Calculated properties

crystal; space group; case; method; result; experimental value
lithium indium sulfide; Pmmm; -; DFT-PBEsol; formation energy -0.6 eV/atom; -
hcp Mn; P63/mmc; -; DFT-PBEsol; volume 10 Å³/atom; Mn (I-43m): volume = 12.20 Å³/atom (diffraction)
PbGeSSe; Pmn2_1; +4.5% shear, axes [001] and [100]; GLLB-SC; electron effective mass 0.27 m_e; -
Nb3Se2S4; -; sheet; DFT-PBE; formation energy -1.0 eV/atom; -